Calculations on B2 MgAg with GGA-PBEsol yield a volume per atom of 17.7 A^3/atom. Experiment gives it a volume of 16.85 Å³/atom (diffraction). Calculations on HgZn2S2Te [Imm2, no. 44] with r²SCAN yield a volume per atom of 24.3 A^3/atom. With r²SCAN, we obtain for Ge4SnSSe4 [R3m, no. 160] (uniaxial strain ∥ [1-100]: +1.5%) a volume per atom of 24.2 A^3/atom. Calculations on HfZrW2Ge2 [I4mm, no. 107] with r²SCAN yield a ΔE_f of -0.47 eV per atom. Calculations on NaCdP [F-43m, no. 216] (at the lattice parameters of NaCdAs) with r²SCAN yield a mean nearest-neighbour distance of 2.834 angstrom and a mean P-site bond distance (CN = 8) of 2.834 angstrom. With HSE, we obtain for Zr3AgZn2 [P4/mmm, no. 123] (ε_biax = +1.6% in the (001) plane) a density of electronic states g(E) within roughly 0.2 eV on either side of the Fermi level of 0.570 states/eV per atom, a strain-induced change in total energy of 2.954 meV/atom and a mean in-plane stress σ_∥ (positive = tensile) of 1.211 GPa. With MACE-MPA-0 (machine-learned potential), we obtain for NaAlPb2O6 [R3] a single-crystal elastic constant C44 of 54.84 GPa, a VRH Poisson's ratio of 0.263, a polycrystalline longitudinal elastic wave velocity v_l of 4.917 km/s, a transverse wave speed c_T in a polycrystalline solid of 2.787 km/s and a Debye temperature from elastic constants of 394.3 K. Calculations on Y2RuSi [Amm2, no. 38] with r2SCAN+rVV10 yield a volume per atom of 21.7 A^3/atom. With GGA-PBEsol, we obtain for CdZnHg2STe3 [Amm2, no. 38] a volume per atom of 30.2 A^3/atom. With r²SCAN, we obtain for L12 AgCu3 (remark: without LO-TO splitting) an ω_max(Γ) of 225 1/cm. With r²SCAN, we obtain for V2IrC [R3m, no. 160] (uniaxial strain ∥ [11-20]: +1%) a mean ε_trans of -0.240 %. Calculations on CsZn2BO3Cl2 [R32, no. 155] (ε_biax = -0.5% in the (0001) plane) with GW (G0W0 from HSE06) yield a calculated bandgap of 6.85 eV.